Simulation summary

formula  space group  case  theory  remark  result  lab value
orthorhombic ordered MoSe1.5Te0.5  Pmn2_1, no. 31  vanadium substituting for molybdenum (next to 3 Se and 3 Te), 1 of 8 replaced  PBE+D3(BJ)  doubtful: the moment doesn't fit the electron count, so bands are partly filled on this k-mesh  total spin moment per cell 0.502 μ_B; maximum spin magnetic moment on a single atom 0.183 μ_B  -
orthorhombic ordered Ge0.3Si0.7  Imm2, no. 44  -  GFN1-xTB (tight binding)  -  modulus of rigidity (Hill average) 42.32 GPa; Hill-averaged Young's modulus 108.2 GPa  -
MgTiNi2Bi2  R3m  -  DFT (PBEsol)  -  modulus of rigidity (Hill average) 52.49 GPa; Hill-averaged Young's modulus 133.5 GPa; elastic stiffness c11 167.8 GPa; elastic stiffness c12 64.80 GPa; elastic stiffness c13 61.60 GPa; elastic stiffness c33 164.3 GPa  -
zinc-blende InAs  -  neutral V(As), in the indium-rich limit, using a cell of 32 atoms  DFT (PBEsol)  -  defect formation energy 2.20 eV  -
Hf2ZrTiO8  Pm  Nb substituting for Hf (site 1 of 2), 1 in 4  DFT (PBEsol)  doubtful  total spin moment per cell 1 μ_B; maximum spin magnetic moment on a single atom 0.342 μ_B  -
IrSbTe  Pca21  (010) surface, 12.8 Å film  DFT (PBE)  -  calculated Eg^dir 0.662 eV  -
orthorhombic ordered Ga0.8Al0.2P(100) surface  Imm2, no. 44  3.9 Å thick film  HSE06@PBE  -  E_vac − E_VBM 6.18 eV  -
monoclinic SnGe2Te3(010) surface  Cm, no. 8  8.5 Å thick film  DFT (PBE)  doubtful: it includes the strain energy of another functional's geometry  surface energy σ 0.16 J/m^2  -
hexagonal ordered Ge1.5Sn1.5N4  P-6, no. 174  -  DFT (PBEsol)  -  elastic stiffness c44 45.14 GPa; maximum zone-centre phonon frequency ω_max of the modelled cell 843.0 1/cm  -
trigonal Ru3CoAl6  P3m1, no. 156  neutral Co(i), 30-atom supercell  DFT (PBEsol)  -  largest atomic shift in the host crystal 0.037 Å  -
Sr3CrN3  P63/m  (0001) surface, 5.2 Å film  r2SCAN meta-GGA  -  CBM depth below vacuum 1.78 eV  -
K4ZnP2  R-3m  Eu substituting for K (10-fold site), 1 in 16  r2SCAN meta-GGA  -  calculated widest DOS gap near the Fermi level EF 1.083 eV; calculated E_LUMO − E_HOMO 0.000 eV  -
ScInGaN3  P3m1  (11-20) surface, 4.8 Å film  r2SCAN meta-GGA  doubtful: it includes the strain energy of another functional's geometry  surface energy σ 2.34 J/m^2  -
orthorhombic Ti2NbN3(010) surface  Immm, no. 71  4.3 Å thick film  DFT (PBEsol)  -  density of states N(E) averaged over approximately EF ± 0.2 eV 0.581 states/eV per atom  -
orthorhombic Hf2Ti2NbN5(010) surface  Imm2, no. 44  6.6 Å thick film  DFT (PBE)  doubtful: it includes the strain energy of another functional's geometry  surface energy σ 1.36 J/m^2  -
LuScO3  P3m1  (11-20) surface, 6.9 Å film  DFT (PBE)  -  E_vac − E_VBM 4.59 eV  -
orthorhombic TaW(110) surface  Cmme, no. 67  9.2 Å thick film  DFT (PBEsol)  -  density of states N(E) averaged over approximately EF ± 0.2 eV 0.994 states/eV per atom  -
rutile HfO2(110) surface  -  10.4 Å thick film  HSE06 hybrid DFT  -  CBM depth below vacuum 3.57 eV  HfO2 (phase not stated): electron affinity = 2.7 eV
tetragonal NaLaO2(110) surface  I4_1/amd, no. 141  8.5 Å thick film  DFT (PBE)  -  mean nearest-neighbor separation 2.298 Å; slab thickness d between the centres of the outermost atoms 6.579 Å; minimum interatomic distance 2.259 Å  -
ScIn2Al2N5  R3m  Cd substituting for Al (site 1 of 2), 25% Cd  r2SCAN meta-GGA  -  calculated E_LUMO − E_HOMO 0.000 eV  -
face-centered cubic Sn  -  -  DFT (PBE)  -  atomic volume 28.0 Å^3/atom  Sn (I41/amd): volume = 27.06 Å³/atom (298 K, diffraction)
triclinic Y2TaNbO8  P1, no. 1  -  DFT (PBEsol)  -  hole effective mass mh* harmonically averaged over directions 1.855 m_e; energy relative to the composition-weighted average of YNbO4 and YTaO4 in their P21 forms 0.373 meV atom⁻¹  -
monoclinic KCrAs2S7  C2, no. 5  Br(S) (site 1 of 4), 1 of 21 replaced  HSE06 hybrid DFT  -  calculated widest DOS gap near the Fermi level EF 0.806 eV; calculated E_LUMO − E_HOMO 0.279 eV; total spin moment per cell 8 μ_B; maximum spin magnetic moment on a single atom 2.922 μ_B  -
rhombohedral Mg2Zn3S4Se  R3m, no. 160  neutral V(Zn) (site 3 of 3), 40-atom host supercell, chemical potentials taken from the elemental phases  vdW-DF2  doubtful: it includes the strain energy of another functional's geometry  defect formation energy 3.75 eV  -